Computed values

Q: What does PBE give for Cu2AsBr (P3m1) (+3% uniaxial strain along [11-20], other dimensions held)?
A: The calculated bandgap is 0.00 eV.

Q: What does PBE give for TlGaPAs (Pmm2) (-1.5% biaxial strain in the (001) plane)?
A: The strain energy is 3.198 meV/atom and the direction-averaged in-plane stress σip (positive for tension) is -1.325 GPa.

Q: What does PBE+D3(BJ) give for Pt3SSe5 (P3m1) (-1% uniaxial strain along [11-20])?
A: The volume is 19.3 Å^3/atom.

Task: estimate the PBE result for tetragonal La2CoO4 (I4/mmm).
Answer: magnetic moment 0.23 Bohr magnetons per atom

Task: estimate the revTPSS result for K2OsCl4Br2 (Imm2) (remark: doubtful: it includes the strain energy of another functional's geometry).
Answer: enthalpy of formation -1.08 eV atom⁻¹

Q: What does PBE give for TiSiC2 (P3m1) (remark: doubtful)?
A: The me* is 0.93 m_e.

In experiments on IrO2 (P42/mnm), the volume is 10.68 Å³/atom (diffraction).
Q: What does vdW-DF2 give for IrO2 (iridium oxide) (P42/mnm)?
A: The volume is 11.6 Å^3/atom.

Q: What does r2SCAN give for the manganese iridium cobalt germanide Mn2IrCoGe2 (P-6m2) (+2% biaxial strain in the (0001) plane)?
A: The calculated bandgap is 0.00 eV.

Q: What does HSE06 give for ordered InGa0.5Al0.5O3 (Cm)?
A: The calculated bandgap is 3.21 eV.

Q: What does WC give for WSiC2 (Pmn21) (+2.25% biaxial strain in the (010) plane)?
A: The density of states N(E) averaged over approximately EF ± 0.2 eV is 0.454 states/eV per atom.

Q: What does r2SCAN give for RhAl (rhodium aluminide) (P3m1) (on the lattice of RhCo)?
A: The density of states N(E) averaged over approximately EF ± 0.2 eV is 0.558 states/eV per atom and the mean Fermi speed is 5.718 10⁵ m/s.

Task: estimate the PBEsol result for wurtzite silicon carbide (-1.5% uniaxial strain along [0001], other dimensions held).
Answer: lowest zone-center optical phonon frequency (negative if imaginary) 252.4 cm-1